{"compound": "ordered Mg0.375Cd0.625O", "space_group": "Pm, no. 6", "method": "DFT-LDA", "remark": "doubtful: it includes the strain energy of another functional's geometry", "ΔH_f [eV atom⁻¹]": -1.81}
{"compound": "Se", "space_group": "P3121", "method": "DFT (PBEsol)", "CBM effective mass [m₀]": 0.08}
{"compound": "Hg8S3Se3Te2", "space_group": "P3m1", "method": "PET-OMat-S (machine-learned potential)", "average volume per atom [Å^3/atom]": 30.9}
{"compound": "ordered Cd0.5Zn0.5S", "space_group": "Ima2, no. 46", "method": "DFT (r2SCAN)", "reciprocal of the direction-averaged inverse hole effective mass [m₀]": 0.416}
{"compound": "Co4AlGe3", "space_group": "R3, no. 146", "method": "DFT (r2SCAN)", "remark": "doubtful: it includes the strain energy of another functional's geometry", "ΔH_f [eV atom⁻¹]": -0.18}
{"compound": "marcasite iron ditelluride", "space_group": "Pnnm, no. 58", "method": "SevenNet-l3i5 (machine-learned potential)", "ΔH_f [eV atom⁻¹]": -0.22, "experiment": "formation enthalpy -17.2 kcal/mol (298 K)"}
{"compound": "BN", "space_group": "Fmm2", "system": "-3% uniaxial strain along [010], other dimensions held", "method": "GFN1-xTB (tight binding)", "remark": "without LO-TO splitting", "highest phonon wavenumber at q = 0 (without LO–TO splitting) [1/cm]": 1255, "experiment": "unstrained BN (hexagonal, AA' stacking, P63/mmc): highest zone-centre phonon 1367 cm⁻¹ (infrared spectroscopy)"}
{"compound": "zinc-blende gallium(III) antimonide", "system": "ε_biax = +3% in the (001) plane", "method": "PW91", "total energy per atom referenced to zero strain [meV atom⁻¹]": 11.51, "average of the two in-plane principal stresses (tension taken as positive) [GPa]": 2.095}
{"compound": "Sn2ZnO3", "system": "sheet, +4% biaxial strain in its plane", "method": "PET-OMAD-S (machine-learned potential)", "lowest zone-center optical phonon frequency (negative if imaginary) [1/cm]": 38.01}
{"compound": "elemental ruthenium", "space_group": "Fm-3m, no. 225", "method": "DFT (PBE)", "lattice parameter a [Å]": 3.807, "mass density [g/cm3]": 12.17, "⟨d_NN⟩ [Å]": 2.692, "experiment": "Ru (hcp, P63/mmc): density 12.1 g/cm³ (298 K)"}
{"compound": "ZnSn3O4", "space_group": "P4mm, no. 99", "system": "lattice fixed to that of CdSn3O4", "method": "HSE06@PBE", "theoretical minimum direct band gap [eV]": 2.345}
{"compound": "CoPt", "space_group": "Pm-3m, no. 221", "method": "PET-OMat-S (machine-learned potential)", "average volume per atom [Å^3/atom]": 13.6, "experiment": "CoPt (P4/mmm): volume 13.34 Å³/atom (diffraction)"}